First-principles data

ScNbO4 (Pmn21), -2% uniaxial strain along [001] by PBEsol -> calculated smallest valence-to-conduction band gap at the same k-point 2.568 eV [experiment: unstrained ScNbO4 (monoclinic wolframite-type, P2/c): band gap = 4.8 eV (powder, UV-vis diffuse reflectance)]